* 3R β-indium(III) selenide: PBE+D3(BJ) volume per atom 24.8 Å³ per atom; vs experiment: volume 27.85 Å³/atom (diffraction)